{"compound": "MgAuTa2", "space_group": "P4/mmm, tetragonal", "method": "PBEsol", "remark": "without LO-TO splitting", "highest Γ-point phonon frequency [1/cm]": 271}
{"compound": "Fe2MnGe", "space_group": "Fm-3m, cubic", "method": "PBEsol", "formation energy [eV/atom]": -0.17}
{"compound": "NiCo3Si8", "space_group": "Pm-3m, cubic", "system": "(110) biaxial strain, ε = +4.5%", "method": "WC", "volume [Å³/atom]": 13.3}
{"compound": "LaSi2TaO8", "space_group": "I-4, tetragonal", "method": "r2SCAN", "cell parameter a [angstrom]": 4.795, "lattice parameter c [angstrom]": 11.11, "theoretical density [g/cm³]": 6.556, "average nearest-neighbor distance ⟨d_NN⟩ [angstrom]": 1.742}
{"compound": "Al2GeS", "space_group": "I-42d, tetragonal", "method": "HSE06", "volume [Å³/atom]": 22.0}
{"compound": "ordered Hf0.5Zr0.5Mo", "space_group": "Fm-3m, cubic", "method": "r2SCAN", "volume [Å³/atom]": 18.3}
{"compound": "tetragonal VLaO4", "space_group": "I41/amd, tetragonal", "method": "B1WC", "theoretical bandgap [eV]": 4.42, "experimental value": "VLaO4 (monoclinic monazite, P21/c): band gap = 3.5 eV (powder)"}
{"compound": "thenardite-type Cd2SiO4", "method": "r2SCAN+D3(BJ)-ATM", "volume [Å³/atom]": 12.4}